DFT results

Within r2SCAN, SrAu$_{2}$P (I$\bar{4}$m2) (remark: without LO-TO splitting) is found to have a highest-frequency Γ mode without LO–TO splitting of 313 1/cm.
silver(II) sulfate (I$\bar{4}$) was studied in MACE-MPA-0 (machine-learned potential) (remark: doubtful: it relaxed to a cell whose proportions differ from the given one's by over 8%; without LO-TO splitting), where its highest-frequency Γ mode without LO–TO splitting equals 914 1/cm. When AgSO4 (beta, monoclinic CuSO4-related, P21/c) is measured, the highest zone-centre phonon is 1184 cm⁻¹ (powder, Raman spectroscopy).
MgY$_{2}$S$_{3}$ (I4/mmm) was studied in PBEsol (remark: without LO-TO splitting), where its highest-frequency Γ mode without LO–TO splitting equals 317 1/cm.
Within PBEsol, MgZr3Pt2PdAl2 (Amm2) (remark: without LO-TO splitting) is found to have a highest-frequency Γ mode without LO–TO splitting of 326 1/cm.
strontium iron niobate (P2$_{1}$/c) was studied in PET-OMat-S (machine-learned potential) (remark: not the ground state; doubtful; without LO-TO splitting), where its highest-frequency Γ mode without LO–TO splitting equals 841 1/cm.
Within PBEsol, RuNbO$_{4}$ (P$\bar{4}$2$_{1}$m) (remark: without LO-TO splitting) is found to have a highest-frequency Γ mode without LO–TO splitting of 812 1/cm.
SrMgZnGe$_{2}$ (I$\bar{4}$m2) was studied in PET-MAD-S 1.6 (machine-learned potential) (remark: without LO-TO splitting), where its highest-frequency Γ mode without LO–TO splitting equals 280 1/cm.
CoAg (P$\bar{3}$m1) was studied in PBEsol (remark: without LO-TO splitting), where its highest-frequency Γ mode without LO–TO splitting equals 296 1/cm.
Within PET-OMat-S (machine-learned potential), Zr$_{2}$Co$_{2}$Al (P4/mbm) (remark: without LO-TO splitting) is found to have a highest-frequency Γ mode without LO–TO splitting of 264 1/cm.
Te$_{2}$SeO$_{7}$ (Pmn2$_{1}$) was studied in SevenNet-l3i5+D3(BJ) (machine-learned potential) (remark: without LO-TO splitting), where its highest-frequency Γ mode without LO–TO splitting equals 852 1/cm.
Within PET-OMAD-S (machine-learned potential), CsRbPdSe$_{2}$ (Imm2) (remark: without LO-TO splitting) is found to have a highest-frequency Γ mode without LO–TO splitting of 231 1/cm.
Within PBEsol, Mg$_{4}$Pt$_{3}$ (R$\bar{3}$m) (remark: without LO-TO splitting) is found to have a highest-frequency Γ mode without LO–TO splitting of 317 1/cm.
Sr$_{2}$Au$_{2}$Bi (Cmmm) was studied in PET-OMat-S (machine-learned potential) (remark: without LO-TO splitting), where its highest-frequency Γ mode without LO–TO splitting equals 125 1/cm.
Within PBEsol, Ta$_{3}$Ga$_{2}$N (P4$_{1}$32) (remark: without LO-TO splitting) is found to have a highest-frequency Γ mode without LO–TO splitting of 646 1/cm.
MgHfZn$_{2}$ (Fm$\bar{3}$m) was studied in PBEsol (remark: without LO-TO splitting), where its highest-frequency Γ mode without LO–TO splitting equals 256 1/cm.
Within EAM (force field), Ta$_{3}$WMo$_{2}$ (P4/mmm) (remark: without LO-TO splitting) is found to have a highest-frequency Γ mode without LO–TO splitting of 210 1/cm.
K$_{2}$MgGeS$_{4}$ (I$\bar{4}$2m) was studied in SevenNet-l3i5 (machine-learned potential) (remark: without LO-TO splitting), where its highest-frequency Γ mode without LO–TO splitting equals 374 1/cm.
Within PBEsol, Pt$_{7}$Ni$_{4}$ (P$\bar{1}$) (remark: without LO-TO splitting) is found to have a highest-frequency Γ mode without LO–TO splitting of 222 1/cm.
Within PBEsol, MgCd$_{2}$HgTe$_{4}$ (R3m) (remark: without LO-TO splitting) is found to have a highest-frequency Γ mode without LO–TO splitting of 256 1/cm.
Within PBEsol, YNiAl4Ge2 (R-3m) (remark: without LO-TO splitting) is found to have a highest-frequency Γ mode without LO–TO splitting of 337 1/cm.
HfSnPtSe$_{6}$ (Cm) was studied in rVV10 (remark: without LO-TO splitting), where its highest-frequency Γ mode without LO–TO splitting equals 227 1/cm.
Within LDA, InAlSe$_{3}$ (R3m) (remark: without LO-TO splitting) is found to have a highest-frequency Γ mode without LO–TO splitting of 422 1/cm.
Within PBEsol, Sn$_{2}$Ge$_{3}$Se$_{4}$Te (Cm) (remark: without LO-TO splitting) is found to have a highest-frequency Γ mode without LO–TO splitting of 177 1/cm.
YAg$_{2}$GaAl (P4/nmm) was studied in PBEsol (remark: without LO-TO splitting), where its highest-frequency Γ mode without LO–TO splitting equals 292 1/cm.
Within PET-OMat-S (machine-learned potential), Sr$_{2}$MgPt$_{2}$Sn$_{3}$ (Cm) (remark: without LO-TO splitting) is found to have a highest-frequency Γ mode without LO–TO splitting of 250 1/cm.
Within PBEsol+D3(BJ), ZrGe$_{3}$ (Cmcm) (remark: without LO-TO splitting) is found to have a highest-frequency Γ mode without LO–TO splitting of 279 1/cm.
Within PBEsol, Mn2CrSrF8 (No. 65) (remark: not the ground state; without LO-TO splitting) is found to have a highest-frequency Γ mode without LO–TO splitting of 451 1/cm.
half-Heusler TaCoSn (F-43m) was studied in PBEsol (remark: without LO-TO splitting), where its highest-frequency Γ mode without LO–TO splitting equals 263 1/cm.
Within PBEsol, AuAsO$_{4}$ (I$\bar{4}$) (remark: without LO-TO splitting) is found to have a highest-frequency Γ mode without LO–TO splitting of 790 1/cm.
Within MACE-MPA-0 (machine-learned potential), TaNi$_{5}$ (C2/m) (remark: without LO-TO splitting) is found to have a highest-frequency Γ mode without LO–TO splitting of 227 1/cm.
Within SevenNet-0 (machine-learned potential), Ba$_{3}$AuAg$_{3}$ (C2/m) (remark: without LO-TO splitting) is found to have a highest-frequency Γ mode without LO–TO splitting of 129 1/cm.
Within PBEsol, Sr2MgRhO6 (I4/m) (remark: not the ground state; doubtful; without LO-TO splitting) is found to have a highest-frequency Γ mode without LO–TO splitting of 725 1/cm.